formula; symmetry; system; theory; remark; result; observed
YAlO₃ (yttrium orthoaluminate); Pnma; -; HSE06; -; "theoretical smallest direct band-gap energy Eg,dir 7.46 eV; theoretical energy gap including spin-orbit interaction 7.42 eV; density 5.37 g/cm^3; energy relative to competing phases 7 meV per atom"; density = 5.37 g/cm³ (298 K, Ce-activated)
alpha-ThSi2-type LaSi2; I41/amd; -; r2SCAN; -; "elastic shear modulus 42 GPa; Young's modulus 107 GPa"; -
Mg₄SiS₆; Cc; -; Kwant, on bands from HSE06 with spin-orbit coupling; or more; tunnelling resistance at zero bias 5 log₁₀ of Ω cm²; -
wurtzite magnesium sulfide; P6₃mc; -; r2SCAN; -; B0 60 GPa; MgS (Fm-3m): bulk modulus = 78.9 GPa (powder, high-pressure equation of state)
MgLa₂O₄; Cmce; -; HSE06; -; net magnetization 0.00 μB per atom; -
SnPt₂Tb; P6₃/mmc; -; anisotropic Eliashberg theory in r2SCAN; -; anisotropic Eliashberg Tc (r2SCAN) 0.0 K; -
Cd₃MgTe₄; I-42m; -; r2SCAN; -; B0 40 GPa; -
Rh₂BaSi₉; C2/c; -; r2SCAN; -; "TD-DFT optical penetration depth δp at λ = 30.4 nm 46.3 nm; TD-DFT optical penetration depth δp at λ = 58.4 nm 17.0 nm; reflectivity at 30.4 nm (TDDFT) 0.43 %; reflectivity at 58.4 nm (TDDFT) 10.2 %"; -
Ag₄SiO₄ (silver orthosilicate); P4₂/n; -; r2SCAN; -; lattice contribution to the thermal conductivity at 300 K, maximized over direction (Boltzmann equation, r2SCAN functional) 1.15 W/m-K; -
NaCd4P3; R-3m; (10-17) surface; r2SCAN+rVV10; -; E_surf 0.64 J/m^2; -
Er3O4Cl; Cmcm; -; r2SCAN; -; "density 7.66 g/cm^3; energy relative to competing phases 15 meV per atom"; -
V₂CoMgBa₂F₁₄; C2/c; temperature: 300; Boltzmann equation in PET-OMat, on a structure that the potential relaxed and DFT didn't; without scattering by spins; "κL along b at 300 K (BTE, MLIP) 0.94 W/m-K; lattice thermal conductivity along the c axis at 300 K (BTE, MLIP) 1.14 W/m-K"; -
NiAs-type scandium monotelluride; -; -; r2SCAN+rVV10; -; volume 25.3 Å³/atom; -
Pd₃Ca₂Sb₄; I4/mmm; -; Meep, on r2SCAN; -; "wire-grid polarizer extinction ratio at 365 nm 22.4 dB; wire-grid transmission for the passed polarisation at 365 nm 65 %"; -
Al₂Mo₃C; P4₁32; -; PBEsol; -; "elastic shear modulus 92 GPa; Young's modulus 244 GPa"; -
Cu₃SI₂; Imm2; -; r2SCAN; -; B0 52 GPa; -
SbAsTe₃; C2/m; temperature: 900, bands: hse06, carriers: holes, doping: 19; perturbation theory (r2SCAN); -; AMSET input high-frequency relative permittivity 33.8; -
Sc2CS; R-3m; -; Boltzmann equation in r2SCAN; -; "relative coherence contribution to the lattice thermal conductivity at 300 K (BTE, r2SCAN) 0.80 %; mean relative phonon linewidth at 300 K (BTE, r2SCAN) 1.12 %"; -
AlMn₃Nb₂; P6₃/mmc; -; r2SCAN+rVV10; -; "solar-weighted absorptance of a planar surface 40 %; visible light transmittance of a film 10 nm thick 18 %; quasi-static Q_LSPR (−ε1/ε2) at 633 nm 0.02; power reflection coefficient at 633 nm 60 %"; -
ZnAg₂SiO₄; Pc; temperature: 300; Boltzmann equation in the hybrid HSE06; -; "direction-averaged lattice thermal conductivity κ_lat at 300 K from the HSE06 phonon BTE 0.98 W/m-K; lattice thermal conductivity along the least conductive direction at 300 K (BTE, HSE06) 0.88 W/m-K; HSE06 Boltzmann-transport lattice thermal conductivity anisotropy (highest/lowest direction) at 300 K 1.20; average phonon linewidth as a percentage of frequency at 300 K from a BTE calculation at the HSE06 level 7.00 %; fractional contribution of the wave-like channel to κph at T = 300 K (BTE, HSE06 force constants) 29.00 %"; -
CuAsTe; Pnma; -; r2SCAN+rVV10; -; "density 6.06 g/cm^3; energy relative to competing phases -1 meV per atom; cohesive energy 3.28 eV per atom; electronic density of states at the Fermi level N(EF) 0.18 per eV per atom"; -
Sc₃SbSe₂; C2/c; -; r2SCAN with the coupling to phonons; -; electronic specific heat coefficient γ calculated with r2SCAN 11.00 mJ/(mol K²); -
Ga₂Ir₃Ac; P6/mmm; -; r2SCAN; -; net magnetization 0.00 μB per atom; -
Co₂₀Mn₃B₆; Fm-3m; (100) slab; r2SCAN; -; E_surf 2.62 J/m^2; -
stannite ZnCu₂SiTe₄; -; temperature: 300, mass of: Zn, mass: 200.0; Boltzmann equation in r2SCAN, with Zn's mass set to 200; -; "orientation-averaged phonon thermal conductivity at 300 K from the Boltzmann transport equation using r²SCAN and a modified mass for one element 5.50 W/m-K; phonon thermal conductivity κph in the highest-κ direction at 300 K, from the Boltzmann equation with r2SCAN and a modified mass for one element 5.74 W/m-K; lattice thermal conductivity along the least conductive direction at 300 K (BTE, r2SCAN, one element's atomic mass modified) 5.02 W/m-K; lattice thermal conductivity anisotropy κ_max/κ_min at 300 K with one element's mass changed (BTE, r2SCAN) 1.14; κ_lat (avg., isotopically pure, 300 K, r2SCAN-BTE, mass of one element modified) 5.68 W/m-K; mean phonon Γ/ω at 300 K (r2SCAN BTE, atomic mass of one species altered) 1.49 %"; -
InPt₇Ge₂; I4/mmm; -; r2SCAN; -; volume 16.4 Å³/atom; -
VSrSe₃; P2₁; (100) slab; r2SCAN; perhaps lowered by a distortion; E_surf 0.29 J/m^2; -
orthorhombic tin monosulfide; Pnma; -; r2SCAN+rVV10; -; ΔHf -0.53 eV per atom; formation enthalpy = -100 kJ/mol, or -0.5182 eV/atom (298 K)
CdYCsSe₃; Cmcm; (010) slab; r2SCAN+rVV10; -; VBM depth below vacuum 3.17 eV; -
Hf5Si4; P41212; (101) surface; r2SCAN; -; E_surf 1.99 J/m^2; -
Sc5ZrCo4; P4/mmm; double counting: fixed, bands: r2scan, kelvin: 600; r2SCAN+DMFT at 600 K with a fixed double counting, paramagnetic, with an assumed rate for phonons; with mostly assumed scattering; "ρ_DMFT(600 K) 64.4 micro-ohm cm; Seebeck coefficient S of the paramagnetic phase at T = 600 K from DMFT -30 μV K⁻¹"; -
YZrN2; R-3m; -; r2SCAN; -; ΔHf -1.98 eV per atom; -